2H-tungsten(IV) selenide
functional: rev-vdW-DF2
volume: 20.6 Å³ per atom
measured: volume = 20.15 Å³/atom (diffraction)

Cu2NiLa (space group R3m)
functional: PBEsol
volume: 17.4 Å³ per atom